Computed values

## CsK2Br3 (Immm), (010) surface, 13.7 Å film
TASK results
remark: doubtful
computed Eg: 6.18 eV

## Zr2FeZn (Cmmm)
r2SCAN meta-GGA results
N(E) within ~0.4 eV of EF: 0.693 states/eV per atom
spin polarization near the Fermi level: -0.90 %
maximum local spin moment: 1.817 μ_B

## chalcopyrite CuInS₂
HSEsol results
computed largest spacing between adjacent energy levels near the Fermi level: 1.273 eV
computed highest occupied to lowest unoccupied eigenvalue gap: 1.273 eV
experiment: band gap = 1.53 eV (chalcopyrite, single crystal, 300 K, spectroscopic ellipsometry)

## tetragonal PrPd₂Si₂ (I4/mmm, No. 139), (100)-oriented surface, t_film = 4.1 Å
PBEsol+SOC results
remark: not the ground state
total magnetic moment per atom: 0.48 μB per atom

## monoclinic Ca₂RhGeSn (C2/m, No. 12), V_{Ca}⁰ center (6-fold site), calculated in a cell of 30 atoms
r2SCAN meta-GGA results
N(E) within ~0.4 eV of EF: 0.454 states/eV per atom

## monoclinic Ti₃Mo₅ (C2/m, No. 12), (010)-oriented surface, t_film = 11.2 Å
vdW-DF3-opt1 results
remark: doubtful: it includes the strain energy of another functional's geometry
surface formation energy: 2.62 J m⁻²

## monoclinic Mn₂Ru₅RhGa₄ (Cm, No. 8)
r2SCAN meta-GGA results
remark: not the ground state
N(E) within ~0.4 eV of EF: 0.570 states/eV per atom
spin polarization near the Fermi level: 33.29 %
maximum local spin moment: 3.435 μ_B
mixing energy relative to MnRh₃Ga₂ and MnRu₃Ga₂ in the Cmmm structure: 1.073 meV per atom

## tetragonal La₂AgBi (P4/mmm, No. 123), Laᵢ⁰ center, calculated in a cell of 32 atoms
r2SCAN+SOC results
N(E) within ~0.4 eV of EF: 0.871 states/eV per atom

## hexagonal Ti₂PtAgAl₂ (P-6m2, No. 187), (11-20)-oriented surface, t_film = 6.6 Å
HSE06 hybrid DFT results
N(E) within ~0.2 eV of EF: 0.665 states/eV per atom

## NbVO5 (Pnma), Ir substituting for Nb, 1 in 4
HSE06 hybrid DFT results
remark: doubtful: the cell isn't fully relaxed
ΔE_sub: 8.58 eV

## tetragonal YScIn₂N₄ (P4mm, No. 99)
HSE12s results
computed Eg: 1.72 eV

## monoclinic Ta₃WS₇Se (Cm, No. 8), Br_{S} center (site 2 of 7), 1 of 21 replaced
r2SCAN meta-GGA results
remark: doubtful: it includes the strain energy of another functional's geometry
ΔE_sub: -0.15 eV

## monoclinic TaW₂S₃Se₃ (Cm, No. 8)
HSEsol results
N(E) within ~0.2 eV of EF: 0.236 states/eV per atom

## Sc3CoIn2 (P4/mmm), (110) surface, 9.0 Å film
DFT (PBEsol) results
surface formation energy: 1.28 J m⁻²

## hexagonal KVSe₂ (P6₃/mmc, No. 194), (11-20)-oriented surface, t_film = 3.5 Å
optPBE-vdW results
total magnetic moment per atom: 0.50 μB per atom

## tetragonal Zr₄CN₃ (P4/mmm, No. 123), (110)-oriented surface, t_film = 9.2 Å
DFT (PBEsol) results
N(E) within ~0.2 eV of EF: 0.314 states/eV per atom

## BeHgZn2Te4 (I-4), neutral Li interstitial, 32-atom cell, from the pure elements
PET-OMat-S+D3(BJ) (machine-learned potential) results
formation enthalpy: -0.49 eV

## tetragonal HfZr₄C₂N₃ (I4mm, No. 107), Ti_{Zr} center (site 3 of 4), 1 of 20 replaced
DFT (PBEsol) results
ΔE_sub: 0.27 eV

## monoclinic Cu₂InAlS₂Se₂ (C2, No. 5), (100)-oriented surface, t_film = 5.5 Å
r2SCAN meta-GGA results
electron affinity (EA): 3.61 eV

## TiNb3C2N2 (R3m), O substituting for C (next to 3 Nb and 3 Ti), 1 in 8
DFT (PBEsol) results
N(E) within ~0.4 eV of EF: 0.361 states/eV per atom

## trigonal Sr₃Pd₄Bi₂Sb₂ (P-3m1, No. 164), Sn_{Sb} center, with 25% tin
optB88-vdW results
N(E) within ~0.4 eV of EF: 0.448 states/eV per atom

## orthorhombic Zr₃NbC₄ (Cmmm, No. 65), B_{C} center (next to 2 Nb and 4 Zr), with 6.25% boron
HSE06 hybrid DFT results
N(E) within ~0.4 eV of EF: 0.171 states/eV per atom

## rhombohedral Li₂YO₆I (R-3, No. 148), Te_{I} center, 1 of 4 replaced
DD-PBE0 results
total magnetic moment per cell: 1 μ_B
maximum local spin moment: 0.163 μ_B

## hexagonal SrNiCuSi (P-6m2, No. 187)
PET-OMat-S (machine-learned potential) results
remark: without LO-TO splitting
highest phonon wavenumber at q = 0 (without LO–TO splitting): 340 cm⁻¹